SrZrPd₂Bi₂ in R3m, no. 160, uniaxial strain ∥ [11̄00]: -0.5%; PBEsol; cell length c: 23.96 Å; ρ: 9.041 g/cc; average distance from each atom to its closest neighbor: 2.758 Å; min. Pd–1NN distance: 2.607 Å; maximum first-shell bond length around palladium: 3.135 Å; mean transverse strain ε_trans: 0.184 %
KYS₂ in R3̄m, no. 166, uniaxial strain ∥ [11̄00]: +3%; PBE; cell length c: 21.94 Å; ρ: 2.999 g/cc; average distance from each atom to its closest neighbor: 2.883 Å; min. K–1NN distance: 3.217 Å; maximum first-shell bond length around potassium: 3.241 Å; mean transverse strain ε_trans: -0.678 %; vs expt.: unstrained KYS2 (R-3m): c = 21.884 Å (X-ray diffraction)
D022 NbPd₃, -1.6% biaxial strain parallel to (100); r2SCAN; cell length c: 7.901 Å; ρ: 11.32 g/cc; average distance from each atom to its closest neighbor: 2.751 Å; min. Nb–1NN distance: 2.748 Å; maximum first-shell bond length around niobium: 2.813 Å; strain component in the direction normal to (100): 2.041 %; vs expt.: unstrained NbPd3 (I4/mmm): a = 3.87, c = 7.96 Å (diffraction)
Pt₂Si in P6₃/mmc, no. 194, under 3 GPa pressure; PBE (remark: doubtful); cell length c: 6.234 Å
Pb₂FeNbO₆ in P4/mmm, no. 123, +0.5% biaxial strain parallel to (100); PBE; cell length c: 8.244 Å; ρ: 8.336 g/cc; average distance from each atom to its closest neighbor: 2.131 Å; min. Pb–1NN distance: 2.683 Å; maximum first-shell bond length around lead: 3.065 Å; strain component in the direction normal to (100): -0.339 %; vs expt.: unstrained PbNb0.5Fe0.5O3 (alloy, rhombohedral perovskite, R3m): density 8.47 g/cm³ (ceramic, 298 K, X-ray density, X-ray diffraction)
HfO2 in P42/nmc, -1.6% uniaxial strain along [100]; r2SCAN; cell length c: 5.212 Å; ρ: 10.55 g/cc; average distance from each atom to its closest neighbor: 2.052 Å; min. O–1NN distance: 2.044 Å; maximum first-shell bond length around oxygen: 2.068 Å; mean transverse strain ε_trans: 0.586 %; vs expt.: unstrained HfO2 (phase not stated): density 10.1 g/cm³
PbSn in R3̄m, no. 166, initial structure: R3m; r2SCAN (remark: doubtful); cell length c: 11.61 Å
Zr₂Fe₃Ga in P6₃/mmc, no. 194, +1.6% biaxial strain parallel to (101̄0); PBEsol; cell length c: 8.183 Å; ρ: 7.983 g/cc; average distance from each atom to its closest neighbor: 2.569 Å; min. Fe–1NN distance: 2.379 Å; maximum first-shell bond length around iron: 2.941 Å; strain component in the direction normal to (101̄0): -1.054 %
LaAl₂B in P6₂22, no. 180, uniaxial strain ∥ [112̄0]: +2%; PBE; cell length c: 8.221 Å; ρ: 4.467 g/cc; average distance from each atom to its closest neighbor: 2.434 Å; min. B–1NN distance: 2.202 Å; maximum first-shell bond length around boron: 2.225 Å; mean transverse strain ε_trans: -0.570 %
MnAu in C2/m, no. 12, -1.5% biaxial strain parallel to (100); PBEsol (remark: doubtful: a label or description may not fit the structure that was computed); cell length c: 4.604 Å; strain component in the direction normal to (100): 1.349 %
Pb₃Ti₂SnO₉ in P4mm, no. 99, -1% biaxial strain parallel to (100); PBEsol; cell length c: 12.30 Å; ρ: 8.523 g/cc; average distance from each atom to its closest neighbor: 2.049 Å; min. Pb–1NN distance: 2.513 Å; maximum first-shell bond length around lead: 3.087 Å; strain component in the direction normal to (100): 0.820 %
Cs2LaTa2O8 in P4/mmm, +1.6% uniaxial strain along [100]; PBE; cell length c: 15.31 Å; ρ: 6.224 g/cc; average distance from each atom to its closest neighbor: 2.318 Å; min. Cs–1NN distance: 3.264 Å; maximum first-shell bond length around cesium: 3.383 Å; mean transverse strain ε_trans: -0.273 %